First-principles data

rhombohedral Sb₂Se₃ by PBE+D4 -> atomic volume 26.2 Å^3/atom; vs observed: Sb2Se3 (Pnma): volume = 26.92 Å³/atom (diffraction)
W2Pt4NiSi5 in Pm by SevenNet-l3i5 (machine-learned potential) -> atomic volume 14.9 Å^3/atom
TiHf₂C₃ in #71 by PBEsol -> heat of formation -0.94 eV/atom
PbGa₄Si in #160 by PBEsol -> density of states within about 0.4 eV of the Fermi energy 0.425 states/eV per atom
GeSe, sheet by PBEsol -> unit cell dimension a 3.941 angstrom, b 4.057 angstrom, nearest-neighbor distance averaged over all atoms 2.495 angstrom, vertical height h between the lowest and highest atoms 2.646 angstrom, average distance d_avg from Se to the 3 nearest atoms 2.613 angstrom
Bi₃SbO₂S₄, ultrathin sheet by SCAN (remark: doubtful) -> VBM depth below vacuum 5.62 eV
c-BAs by LDA -> bulk elastic modulus 144 GPa; vs observed: bulk modulus = 148 GPa (cubic)
TaGaSr₂O₆ in #87, point defect F_{O} (4-fold site), 1 in 18 by r2SCAN (remark: doubtful) -> max. atomic spin moment m_s 0.355 μB
VTa2NbO8 in Cmm2 by CHGNet 0.3.0 (machine-learned potential) -> bulk elastic modulus 166 GPa
AuI in #138, ultrathin sheet, 2 layers by PBE+D3(BJ) -> calculated min. direct gap 1.755 eV
CoTiGe in #157 by PBE -> density of states within about 0.4 eV of the Fermi energy 0.800 states/eV per atom, degree of spin polarisation around E_F 5.21 %, max. atomic spin moment m_s 0.289 μB
Sn₂ZnMgO₆ in #146, neutral point defect Znᵢ, 40-atom cell, from the pure elements by MACE-MPA-0+D3(BJ) (machine-learned potential) -> formation energy E_f 1.92 eV
LuYB₄C₄ in #83 by PET-MAD-S 1.6 (machine-learned potential) -> bulk elastic modulus 162 GPa
GaIn₂Sb₃ in #44 by PBEsol -> heat of formation -0.08 eV/atom
CuAl in #166, neutral point defect V_{Al}, 32-atom cell, Cu-rich by PET-OMat-S (machine-learned potential) -> formation energy E_f 0.89 eV
CsRb3Pt2Cl12 in P-4m2 by r2SCAN -> mixing enthalpy with respect to Fm3̄m Cs₂PtCl₆ and Fm3̄m Rb₂PtCl₆ 1.693 meV/atom
ZnCdGe₂O₆ in #146, neutral point defect Cdᵢ, 40-atom cell, from the pure elements by PBEsol -> formation energy E_f 4.18 eV
(100)-oriented LiP₅ surface in #33, 10.5 Å film by HSE06@PBE -> calculated band gap 1.31 eV
MgSiN₂ in #166, point defect In_{Mg}, 1 in 7 by PET-OMat-S (machine-learned potential) -> substitutional energy 4.91 eV
KIn3 in Fm-3m by PBEsol -> unit cell dimension a 7.581 angstrom, crystal density 5.846 g/cm3, nearest-neighbor distance averaged over all atoms 3.283 angstrom, average distance d_avg from In to the 8 nearest atoms 3.283 angstrom
Al₂Ga₂InAs₅ in #160 by PET-MAD-S 1.6 (machine-learned potential) -> heat of formation -0.48 eV/atom
(010)-oriented Al₄NiTi surface in #38, 5.9 Å film by LDA -> density of states within about 0.2 eV of the Fermi energy 0.684 states/eV per atom
chalcopyrite ZnSiP2 in I-42d, (110) surface, 5.7 Å film by PW91 (remark: doubtful: it includes the strain energy of another functional's geometry) -> γ_surf 0.86 J m-2
PdCo2 in P63/mmc, (10-10) surface, 14.5 Å film by PBE -> workfunction 4.46 eV
(0001)-oriented In₃Ni₂ surface in #164, 5.3 Å film by PET-OMat-S (machine-learned potential) -> γ_surf 0.86 J m-2
GaInCu₂O₄ in #51, neutral point defect V_{O} (next to 1 Cu, 2 Ga and 1 In), 32-atom cell by LDA -> calculated maximum bandgap in the neighbourhood of the Fermi energy 0.830 eV, calculated gap between the highest occupied and lowest unoccupied levels 0.830 eV
NiCoSi₄ in #12 by PET-OMat-S (machine-learned potential) -> atomic volume 12.9 Å^3/atom
(100)-oriented Ni₂GeSi surface in #31, 5.1 Å film by AM05 -> workfunction 4.28 eV
tetragonal rutile VO₂, point defect Ge_{V}, 1 in 8 by PBEsol -> unit cell dimension a 4.523 angstrom, c-axis lattice parameter 2.828 angstrom, average distance from the impurity site to the 6 nearest atoms 1.901 angstrom, change in average atomic volume 0.167 %
InScN₂, (010) surface slab, about 9 Å thick by LAK -> calculated min. direct gap 2.405 eV
Hf2Ti2CN in Cmmm, (010) surface, 3.8 Å film by rev-vdW-DF2 -> density of states within about 0.2 eV of the Fermi energy 1.093 states/eV per atom
NiSi2 in Immm, In substituting for Si, under +2% of biaxial strain in the (110) plane, 1 in 16 by LDA (remark: doubtful: it includes the strain energy of another functional's geometry) -> substitutional energy 0.76 eV